Computed values

| formula | symmetry | case | functional | result | expt. |
|---|---|---|---|---|---|
| RbSiH2 | C2 | +2% (100) biaxial strain | HSE06 | computed minimum direct band gap 3.013 eV | - |
| Ga2SiTe | I-42d | +2% strain applied along the [001] axis | TPSSh | computed minimum direct band gap 1.528 eV | - |
| SrMg3O4 | Cmmm | - | DD-RSH-CAM | computed minimum direct band gap 6.356 eV | - |
| ZnH2CdO2Cl2 | P3m1 | - | HSE06 | computed minimum direct band gap 4.120 eV; directionally averaged hole effective mass (harmonic mean) 1.272 m0 | - |
| HfSn2SiO6 | R3 | -1% (0001) biaxial strain | HSE06 | computed minimum direct band gap 4.207 eV | - |
| ScInRb2S4 | P2/m | - | DD-RSH-CAM+SOC | computed minimum direct band gap 3.293 eV | - |
| Ag2GeS3 | Cmc21 | - | optB88-vdW | computed minimum direct band gap 0.697 eV | smallest direct gap 2.13 eV (powder, UV-vis diffuse reflectance) |
| BaAuNaTeSe | P2 | -0.8% strain applied along the [010] axis | M05-2X | computed minimum direct band gap 5.408 eV | - |
| ordered Ga0.75Al0.25N | P3m1 | -1.2% (0001) biaxial strain | LDA | computed minimum direct band gap 2.560 eV | Ga0.75Al0.25N (alloy, P63mc): band gap 3.95 eV (film, 106 nm, 300 K, spectroscopic ellipsometry) |
| SnPb3Se3Te | R3m | - | HSE06 | computed minimum direct band gap 0.624 eV | - |
| Zn2Mg4S4TeSe | Cm | under +1.5% shear between [001] and [010] | mBJ | computed minimum direct band gap 3.859 eV | - |
| HgAg2GeS4 | I-4 | - | SCAN | computed minimum direct band gap 0.750 eV | - |
| ordered Sr0.5Ca0.5BiO3 | R3 | - | revPBE0 | computed minimum direct band gap 4.388 eV | - |
| wurtzite cadmium selenide | - | - | LDA | computed minimum direct band gap 0.325 eV | band gap 1.74 eV (300 K) |
| TlCdRbCl6 | P312 | - | DSH | computed minimum direct band gap 5.773 eV | - |
| In3BP4 | Pmm2 | - | HISS+SOC | computed minimum direct band gap 1.446 eV | - |
| ordered GaP0.8Sb0.2 | R3m | - | evGW0@r²SCAN | computed minimum direct band gap 0.973 eV | - |
| Hf2BiNaO6 | R3 | uniaxial strain ∥ [11-20]: +3%, transverse dimensions constant | r²SCAN | computed minimum direct band gap 3.852 eV | - |
| SnPb5S4Se2 | P-3m1 | - | r²SCAN | computed minimum direct band gap 0.452 eV | - |
| ordered In0.5Ga0.5S0.25Se0.75 | Pm | -2% (001) biaxial strain | LDA | computed minimum direct band gap 0.899 eV | - |
| AsSb3Se3Te3 | Pm | - | r²SCAN+rVV10 | computed minimum direct band gap 0.264 eV | - |
| IrNaK2F6 | Fm-3m | - | DD-r²SCANH | computed minimum direct band gap 8.049 eV | - |
| 4H-tin disulfide | - | (0001) biaxial strain, ε∥ = +4.5%, ε⊥ = 0 | HSE06+D3(BJ) | computed minimum direct band gap 1.981 eV | unstrained SnS2 (CdI2 type (C6), P-3m1): smallest direct gap 2.88 eV (direct transition, optical absorption) |
| ruarsite (RuAsS) | P21/c | - | GLLB-SC | computed minimum direct band gap 1.719 eV | - |
| GaBaBO3F2 | P63/m | in the unit cell of BaAlBO3F2 | HSE03 | computed minimum direct band gap 7.433 eV | - |
| ordered Mg0.4Cd0.2Zn0.4O | R3m | - | HSEsol+SOC | computed minimum direct band gap 2.116 eV; directionally averaged hole effective mass (harmonic mean) 0.951 m0 | - |
| rock-salt GaN | Fm-3m | - | DSH | computed minimum direct band gap 4.303 eV | GaN (P63mc): band gap 3.34 eV |
| Sr2NCl | P63/mmc | on the lattice of Ca2NCl | GW (G0W0 from PBE) | computed minimum direct band gap 2.599 eV | - |
| ordered Sr0.5Ca0.5AlSiO4F | C2 | -0.75% (010) biaxial strain | r²SCAN | computed minimum direct band gap 6.146 eV | - |
| ordered Sc0.75In0.25N | I4/mmm | - | mBJ | computed minimum direct band gap 1.695 eV | - |
| Zr3GeO8 | P-43m | in the unit cell of Zr3SnO8 | evGW0@r²SCAN | computed minimum direct band gap 5.805 eV | - |
| ordered Ca4NPTe0.5Se0.5 | Amm2 | - | BEEF-vdW | computed minimum direct band gap 1.195 eV | - |